ordered CsCl0.75Br0.25 (space group I4/mmm, #139), (100) face, 7.0 Å film
functional: HSE06
calculated band gap: 5.4 eV

InGaP2 (space group P3m1), (11-20) surface, 6.0 Å film
functional: rev-vdW-DF2
ionization potential: 5.7 eV

Cd5OS4 (space group I-4m2, #119), (100) face, 4.1 Å film
functional: PBEsol
remark: doubtful: the cells may differ in a second way, such as a distortion that only some of them made, so their differences needn't come from the stated change
ionization potential: 5.7 eV

intermetallic Ta6Mo (space group I4/mmm, #139), (101) face, 9.6 Å film
functional: PBEsol
work function: 3.8 eV

LaZr8 (space group I4/mmm), (001) surface, 4.5 Å film
functional: TASK
remark: doubtful
density of states within about 0.2 eV of the Fermi level: 0.984 states/eV per atom

GaIn2PSb2 (space group I-4m2, #119)
functional: r2SCAN
formation energy: -0.2 eV per atom

intermetallic Sr5Au2Ga (space group Fmmm, #69), neutral Sr monovacancy (V_Sr) (4-fold site), 32-atom cell, from the pure elements
functional: r2SCAN
formation energy: 0.6 eV

CuPN2 (space group I-42d, #122), Se on the N site (Se_N), 1 in 20
functional: PBEsol
substitution energy: 4.1 eV

intermetallic Co2Ni3Cu2 (space group I4mm, #107), (100) face, 4.9 Å film
functional: PET-OMat-S (machine-learned potential)
surface energy: 2.1 J/m²

rutile-type silicon(IV) oxide, Cr on the Si site (Cr_Si), 1 in 16
functional: r2SCAN
remark: doubtful
calculated widest gap near the Fermi level: 1.393 eV
observed: undoped SiO2 (P42/mnm): optical gap 8.75 eV (single crystal, 290 K, optical absorption threshold)

Co2TeO3Cl2 (space group P2_1/m, #11), nanosheet, 2 layers
functional: HSE06
net magnetic moment: 0.8 μB per atom

W5Ta3C3N5 (space group Pm, #6), neutral C monovacancy (V_C) (next to 3 Ta and 2 W), 32-atom cell
functional: r2SCAN
density of states within about 0.4 eV of the Fermi level: 0.364 states/eV per atom

intermetallic Pd3Ag2Sn (space group P2/m, #10)
functional: HSE06
density of states within about 0.4 eV of the Fermi level: 0.258 states/eV per atom

lead tin sulfide (Pb5SnS6) (space group C2/m, #12), neutral S-on-Pb antisite defect (S_Pb) (site 1 of 3), 36-atom cell, from the pure elements
functional: HSE06
remark: doubtful: it includes the strain energy of another functional's geometry
formation energy: 1.7 eV

MnAcOTe2 (space group C2/m, #12), neutral Ar in an interstitial position (Ar_i), 30-atom cell
functional: r2SCAN
remark: not the ground state
largest shift of a host atom: 0.811 Å

tungsten silicide (W3Si4) (space group I4/mmm, #139), (100) face, 4.8 Å film
functional: BLYP
remark: doubtful: it includes the strain energy of another functional's geometry
surface energy: 2.1 J/m²